Computed values

1. Ag4TeO4S (P213, no. 198), substitutional Sn on the S site (Sn_S), 1 in 4: HSE06 computed largest gap near E_F 1.101 eV, computed E_gap (HOMO-LUMO) 0.000 eV
2. BeCdZn2S4 (Cm), neutral S vacancy (site 5 of 8), 32-atom cell: DD-r2SCANH computed largest gap near E_F 2.971 eV, computed E_gap (HOMO-LUMO) 2.971 eV
3. Al3GaInP5 (Cm, no. 8), neutral P monovacancy (V_P) (site 2 of 5), 30-atom cell: r2SCANh computed largest gap near E_F 0.645 eV, computed E_gap (HOMO-LUMO) 0.000 eV, net spin magnetic moment per cell 1 μ_B, largest atomic spin magnetic moment 0.078 μ_B
4. Sn3CaSe4 (Cmmm, no. 65), neutral Sn monovacancy (V_Sn) (site 2 of 2), 32-atom cell: LDA computed largest gap near E_F 0.275 eV, computed E_gap (HOMO-LUMO) 0.000 eV
5. Ag3AsS4 (I-42m, no. 121), substitutional Sn on the As site (Sn_As), 1 in 5: r2SCAN computed largest gap near E_F 0.735 eV, computed E_gap (HOMO-LUMO) 0.000 eV
6. Cd7S2Te5 (R3m), Cu substituting for Cd (site 6 of 7), 1 in 21: HSE06 (remark: doubtful: the k-mesh, or the interpolation on it, may be too coarse) computed largest gap near E_F 0.910 eV
7. spinel GeCu2O4 (I41/amd, no. 141): revPBE0 computed largest gap near E_F 3.963 eV, computed E_gap (HOMO-LUMO) 3.963 eV, largest atomic spin magnetic moment 0.763 μ_B; vs measured: ordered moment 0.89 μB (for Cu, 2 K, neutron powder diffraction)
8. ZnTe (P6422), Sc substituting for Zn, 1 in 12: RS-DDH computed largest gap near E_F 0.960 eV, computed E_gap (HOMO-LUMO) 0.000 eV; vs measured: undoped ZnTe (F-43m): band gap 2.26 eV (298 K)
9. VInO4-V, substitutional Sb on the In site (Sb_In), 1 in 4: RS-DDH computed largest gap near E_F 1.786 eV, computed E_gap (HOMO-LUMO) 1.786 eV
10. RbCsTe (F-43m, no. 216): PBEsol computed largest gap near E_F 1.852 eV, computed E_gap (HOMO-LUMO) 1.852 eV
11. GaNi2AgF8 (Cmmm, no. 65), neutral Ga antisite on the Ni site (Ga_Ni), 24-atom cell: r2SCAN50 (remark: doubtful) computed largest gap near E_F 3.705 eV
12. calcite CaCO3: B3LYP computed largest gap near E_F 7.346 eV, computed E_gap (HOMO-LUMO) 7.346 eV
13. K3NaAu2Bi2 (Pm), Ag substituting for Au, 25% Ag: RS-DDH computed largest gap near E_F 1.153 eV, computed E_gap (HOMO-LUMO) 1.153 eV
14. Ca5As4P4 (C2/m, no. 12), substitutional Bi on the As site (Bi_As), 1 in 8: r2SCAN50 computed largest gap near E_F 3.578 eV, computed E_gap (HOMO-LUMO) 3.578 eV
15. GeS2 (P42/nmc, no. 137): HSE06+D3 computed largest gap near E_F 2.407 eV, computed E_gap (HOMO-LUMO) 2.407 eV; vs measured: GeS2 (phase not stated): band gap 3.4 eV
16. HgO (C2/c): r2SCAN+D3(BJ) computed largest gap near E_F 1.597 eV, computed E_gap (HOMO-LUMO) 1.597 eV; vs measured: HgO (Pnma): band gap 1.9 eV (powder)
17. AlIn3Se6 (Cm, no. 8), substitutional Zr on the In site (Zr_In) (4-fold site), 1 in 12: HSE06+D3(BJ) computed largest gap near E_F 0.236 eV, computed E_gap (HOMO-LUMO) 0.000 eV
18. AlAgS2 (P3m1, no. 156), substitutional Na on the Ag site (Na_Ag), 25% Na: GW (G0W0 from r2SCAN) computed largest gap near E_F 3.044 eV, computed E_gap (HOMO-LUMO) 3.044 eV; vs measured: undoped AlAgS2 (I-42d): band gap 3.13 eV (single crystal, room-temperature gap)
19. InAl2As3 (Cmc21), neutral As vacancy (next to 3 Al and 1 In), 36-atom cell: HSE06 (remark: doubtful: a hybrid seldom loses a moment, so this one has probably kept a false state from its start) computed largest gap near E_F 1.212 eV, computed E_gap (HOMO-LUMO) 0.000 eV, net spin magnetic moment per cell 0.000 μ_B, largest atomic spin magnetic moment 0.000 μ_B
20. Hf3S2Se3Te (Cm): M06-SX computed largest gap near E_F 0.985 eV, computed E_gap (HOMO-LUMO) 0.985 eV
21. ZrGeO4 (I41/a): r2SCAN+D3(BJ)-ATM computed largest gap near E_F 4.622 eV, computed E_gap (HOMO-LUMO) 4.622 eV
22. ZnMgO2 (P3m1, no. 156), neutral O monovacancy (V_O) (site 6 of 6), 36-atom cell: PBEsol computed largest gap near E_F 1.349 eV, computed E_gap (HOMO-LUMO) 1.349 eV; vs measured: Mg0.5Zn0.5O (alloy): band gap 4.5 eV (film)
23. Cd2BaK2Te4 (P-1, no. 2), substitutional Hg on the Cd site (Hg_Cd), 1 in 6: r2SCAN computed largest gap near E_F 1.423 eV, computed E_gap (HOMO-LUMO) 1.423 eV
24. powellite (MoCaO4), substitutional Rh on the Ca site (Rh_Ca), 1 in 8: DD-RSH-CAM computed largest gap near E_F 5.522 eV, computed E_gap (HOMO-LUMO) 5.522 eV, net spin magnetic moment per cell 3 μ_B, largest atomic spin magnetic moment 2.576 μ_B; vs measured: undoped MoCaO4 (I41/a): band gap 3.87 eV (powder, optical band gap)
25. K4Ru2OCl10 (I4/mmm): r2SCAN (remark: doubtful) computed largest gap near E_F 1.232 eV
26. CaSrI4 (P2/m, no. 10), substitutional Br on the I site (Br_I) (next to 1 Ca and 2 Sr), 1 in 16: DD-RSH-CAM computed largest gap near E_F 5.859 eV, computed E_gap (HOMO-LUMO) 5.859 eV
27. Zn5MgSSe5 (Cm, no. 8), neutral Se monovacancy (V_Se) (site 5 of 5), 36-atom cell: HSE06 computed largest gap near E_F 2.404 eV, computed E_gap (HOMO-LUMO) 2.404 eV
28. In2FeS4 (I-42m, no. 121), neutral Fe monovacancy (V_Fe), 35-atom cell: HSE06 (remark: doubtful) computed largest gap near E_F 1.359 eV, computed E_gap (HOMO-LUMO) 1.359 eV; vs measured: undoped In2FeS4 (alloy, Fd-3m): band gap 1.45 eV (80 K, optical transmission)
29. ZnHgMgS3 (P3m1, no. 156): HISS computed largest gap near E_F 2.332 eV, computed E_gap (HOMO-LUMO) 2.332 eV
30. Zn2Cd5Se7 (R3m, no. 160): PBEsol computed largest gap near E_F 0.519 eV, computed E_gap (HOMO-LUMO) 0.519 eV
31. Al6GaBN8 (F-43m, no. 216), neutral Al monovacancy (V_Al), 32-atom cell: PBE0 (remark: doubtful: the moment doesn't fit the electron count, so bands are partly filled on this k-mesh) computed largest gap near E_F 2.092 eV, computed E_gap (HOMO-LUMO) 0.000 eV, net spin magnetic moment per cell 0.500 μ_B, largest atomic spin magnetic moment 0.450 μ_B
32. HgZn5Te6 (P-4m2), Br substituting for Te (site 2 of 3), 1 in 12: PBEsol computed largest gap near E_F 0.442 eV, computed E_gap (HOMO-LUMO) 0.000 eV